DFT results

| Formula | Space group | Case | experimental value | Functional | Remark | Result |
|---|---|---|---|---|---|---|
| rhombohedral CdMnBr4 | R-3m | - | - | HSEsol | - | calculated max. energy gap near EF 3.722 eV; calculated gap between the highest occupied and lowest unoccupied levels 3.722 eV; maximum local spin moment 4.570 μB |
| Mg2TaPd9 | P4/mmm | - | - | r2SCAN+SOC | - | electronic density of states near the Fermi level (within about 0.4 eV) 0.654 states/eV per atom |
| tetragonal YCu4Zn2 | I4/mmm | neutral Y antisite on the Cu site, 28-atom supercell, elemental reference states | - | hybrid DFT (HSE06) | doubtful: it includes the strain energy of another functional's geometry | formation energy 1.97 eV |
| LaY4Au5 | P4/mmm | (110) surface, 7.5 Å film | - | PET-OMat-S (machine-learned potential) | - | surface energy γ 0.84 J m-2 |
| orthorhombic Ca2AgZn3Sn4 | C222 | Sn-site Pb (site 2 of 3), on 1 of 12 sublattice sites | - | DFT-PBEsol | - | electronic density of states near the Fermi level (within about 0.4 eV) 0.250 states/eV per atom |
| orthorhombic Sr2Rh5Sb4 | Fmmm | - | - | DFT (r2SCAN) | - | a 5.902 Å; lattice parameter b 10.57 Å; c lattice constant 15.60 Å |
| FeAl3Si2 | I4cm | Mn substituting for Fe, 1 in 4 | - | optB88-vdW | - | electronic density of states near the Fermi level (within about 0.4 eV) 0.265 states/eV per atom |
| rhombohedral Al8C3N4 | R-3m | Al-site Sn (next to 1 C and 3 N), on 1 of 24 sublattice sites | - | AM05 | doubtful: it includes the strain energy of another functional's geometry | substitution energy E_sub 2.54 eV |
| tetragonal Zr2Fe2In | P4/mbm | Zr-site Na, on 1 of 12 sublattice sites | - | r2SCAN+rVV10 | - | substitution energy E_sub 2.53 eV |
| orthorhombic MgScPt | Pnma | (001) surface plane, thickness t = 8.3 Å | - | r2SCAN+SOC | - | work function φ 3.41 eV |
| orthorhombic MgPd3O6 | Cmmm | neutral O-site vacancy (3-fold site), 40-atom supercell, elemental reference states | - | SOGGA | - | formation energy 2.08 eV |
| rhombohedral FrLuS2 | R-3m | (11-20) surface plane, thickness t = 6.0 Å | - | DFT-PBEsol | - | valence band maximum below the vacuum level 3.83 eV |
| tetragonal Ca2Mg3Y | P4/mmm | - | - | HISS | - | calculated electronic band gap 0.00 eV |
| monoclinic FeTeO3F | P21/c | - | volume 13.11 Å³/atom (293 K, diffraction) | hybrid DFT (HSE06) | not the ground state | V/N 13.5 Å^3/atom |
| tetragonal CuAl2Se4 | I-42m | (101) surface plane, thickness t = 4.8 Å | - | DFT-PBEsol | - | surface energy γ 0.45 J m-2 |
| hexagonal MoSeTe | P63mc | neutral Se-site vacancy, 24-atom supercell, elemental reference states | - | r2SCAN+rVV10 | - | formation energy 3.48 eV |